Simulation summary

As measured, unstrained Ta2O5 (Amm2) has a band gap of 4.0 eV (powder, diffuse reflectance). According to mBJ, orthorhombic Ta$_{2}$O$_{5}$ in Pbam (+1% strain applied along the [100] axis) has a calculated lowest direct bandgap of 4.281 eV.
According to LDA+U, tetragonal SrCrF$_{4}$ in I4/mcm (AFM stacking of FM (101) layers) has a calculated lowest direct bandgap of 3.848 eV.
According to DFT-HSE06, Be2Zn3S5 in R3m (at 10 GPa) has a calculated lowest direct bandgap of 4.435 eV and a hole effective mass m$_{h}$* harmonically averaged over directions of 0.506 m_e.
According to DFT-HSE06, La2Zr2O7 in C2/m (-3% biaxial strain in the (001) plane) has a calculated lowest direct bandgap of 5.903 eV, a strain energy E$_{s}$ of 17.63 meV atom⁻¹ and a half-trace of the in-plane stress tensor (compression negative) of -5.099 GPa.
At the HSE06+D3(BJ) level, tetragonal CO$_{2}$ in P4$_{2}$/mnm (at a pressure of 1.5 GPa) shows a calculated lowest direct bandgap of 9.128 eV and a hole effective mass m$_{h}$* harmonically averaged over directions of 2.444 m_e.
According to DSH, monoclinic SnSeO$_{5}$ in C2/c (at a pressure of 6 GPa) has a calculated lowest direct bandgap of 5.569 eV and a median of the energy distribution of optical transitions of 13.14 eV.
When unstrained HfO2 (monoclinic, P21/c) is measured, the smallest direct gap is 5.61 eV (powder, 300 K, diffuse reflectance). At the DFT (LDA) level, monoclinic HfO$_{2}$ in P2$_{1}$/c ((001) in-plane biaxial strain of -2.25%, no out-of-plane cell relaxation) shows a calculated lowest direct bandgap of 3.983 eV.
At the DFT (LDA) level, tetragonal BaGe$_{2}$As$_{2}$ in P4$_{2}$mc (remark: doubtful: the gap is so narrow that the bands may be crossed or inverted) shows a calculated lowest direct bandgap of 0.222 eV.